Simulation summary

[PBEsol] Fe2Pd3Pt2Ni (Pmm2): spin polarisation of the electronic states near the Fermi level = -38.60 %, largest on-site spin moment = 2.914 μ_B
[r2SCAN] AgTlVF6 (F-43m), -3% biaxial strain in the (111) plane: spin polarisation of the electronic states near the Fermi level = 100 %, largest on-site spin moment = 1.021 μ_B, mean biaxial stress (tension positive) = -0.700 GPa
[PBEsol] InVF6 (Fm-3m), lattice fixed to that of LuVF6: spin polarisation of the electronic states near the Fermi level = 100 %, largest on-site spin moment = 1.823 μ_B
[r2SCAN] CoPt7 (Fm-3m): spin polarisation of the electronic states near the Fermi level = -15.12 %, G_Hill = 78.64 GPa, VRH Young's modulus = 214.1 GPa, second-order elastic constant C11 = 332.5 GPa, second-order elastic constant C12 = 219.2 GPa, second-order elastic constant C44 = 97.96 GPa
[OFR2] DyAgCu4 (F-43m), under biaxial strain of +2% in the (111) plane: spin polarisation of the electronic states near the Fermi level = -59.58 %, largest on-site spin moment = 4.555 μ_B
[OFR2] Sc3CoPt2 (P4/mmm), under biaxial strain of -1.5% in the (001) plane (remark: doubtful): spin polarisation of the electronic states near the Fermi level = 1.16 %, largest on-site spin moment = 0.975 μ_B
[r2SCAN] CoCu4In (F-43m), under biaxial strain of +0.8% in the (001) plane (remark: doubtful: the cells may be in different spin or electronic states, so their differences needn't come from the stated change): spin polarisation of the electronic states near the Fermi level = -53.74 %, largest on-site spin moment = 1.929 μ_B, strain energy per atom = -15.74 meV atom⁻¹, mean biaxial stress (tension positive) = 0.395 GPa
[PBEsol] Gd4SnPTe2 (Imma), C2/m configuration, 62% heteroatomic pairs: spin polarisation of the electronic states near the Fermi level = -85.04 %, G_Hill = 37.66 GPa, VRH Young's modulus = 94.30 GPa, ω_max(Γ) of the simulation cell = 197.0 cm^-1, largest on-site spin moment = 6.955 μ_B, energy relative to the P2/m ordering with 46% unlike pairs = 64.12 meV atom⁻¹
[PBEsol] MoNi7 (Fm-3m), under biaxial strain of -3% in the (001) plane: spin polarisation of the electronic states near the Fermi level = -22.67 %, largest on-site spin moment = 0.550 μ_B, strain energy per atom = 19.72 meV atom⁻¹, mean biaxial stress (tension positive) = -10.02 GPa
[PBEsol] Gd3In3Si (Imm2): spin polarisation of the electronic states near the Fermi level = -14.01 %, largest on-site spin moment = 6.961 μ_B
[PBEsol] LaCeCu2Ge2 (P-6m2), on the lattice of LaCeCu2Si2: spin polarisation of the electronic states near the Fermi level = 36.34 %, largest on-site spin moment = 0.450 μ_B
[HSEsol] Pt4NiHg (P4/mmm) (remark: doubtful): spin polarisation of the electronic states near the Fermi level = -20.05 %
[r2SCAN+rVV10] Ta2ReS4Se2 (P3m1) (remark: doubtful: the run may have ended in a false, metastable or unconverged electronic or spin state): spin polarisation of the electronic states near the Fermi level = -47.17 %
[optPBE-vdW] BaRhTeO6 (P312): spin polarisation of the electronic states near the Fermi level = -86.43 %, largest on-site spin moment = 0.569 μ_B
[r2SCAN] Pd2Co3Pt2Ni (I-4m2), +1.5% biaxial strain in the (100) plane, other dimensions held: spin polarisation of the electronic states near the Fermi level = -68.92 %, largest on-site spin moment = 2.267 μ_B, mean biaxial stress (tension positive) = 5.524 GPa
[r2SCAN] SrNi3O4 (P4/mmm) (remark: doubtful): spin polarisation of the electronic states near the Fermi level = -76.12 %
[LDA] Co2Ga2Se5 (P-3m1): spin polarisation of the electronic states near the Fermi level = -17.14 %, largest on-site spin moment = 0.537 μ_B
[r2SCAN] CeAuGe (P63mc), -2.4% equibiaxial strain in (11-20), other strain components zero: spin polarisation of the electronic states near the Fermi level = 95.25 %, largest on-site spin moment = 0.725 μ_B; vs experiment: unstrained CeAuGe (P63mc): ordered moment 1.05 μB (for Ce, 1.5 K, neutron powder diffraction)
[PBEsol] Ta2Co3NiSi4 (P-4m2): spin polarisation of the electronic states near the Fermi level = 2.61 %, largest on-site spin moment = 0.381 μ_B, MAE (positive for easy axis) = 0.011 meV atom⁻¹, K_MCA (> 0 for an easy axis) = 0.141 MJ/m³, orbital part of the moment on the most strongly magnetic element = 0.012 μ_B, G_Hill = 104.8 GPa
[PBEsol] Zr2CoAs2 (P63/mmc) (remark: doubtful): spin polarisation of the electronic states near the Fermi level = -25.91 %
[r2SCAN] Mn3Sn (Pm-3n), lattice fixed to that of V3Sn: spin polarisation of the electronic states near the Fermi level = -36.64 %, G_Hill = 71.11 GPa, VRH Young's modulus = 181.2 GPa, second-order elastic constant C11 = 288.5 GPa, second-order elastic constant C12 = 56.36 GPa, second-order elastic constant C44 = 50.65 GPa
[PBEsol] Fe9Ge (C2/m), +0.8% uniaxial strain along [001]: spin polarisation of the electronic states near the Fermi level = -5.35 %, largest on-site spin moment = 2.407 μ_B, strain energy per atom = 0.776 meV atom⁻¹, σ_uniaxial (tensile > 0) = 2.566 GPa
[PBEsol] Ti4NbCo5 (P4/mmm), pressure: 12 GPa: spin polarisation of the electronic states near the Fermi level = 9.56 %
[OFR2] Ni3Ag (Pm-3m): spin polarisation of the electronic states near the Fermi level = -67.41 %, largest on-site spin moment = 0.534 μ_B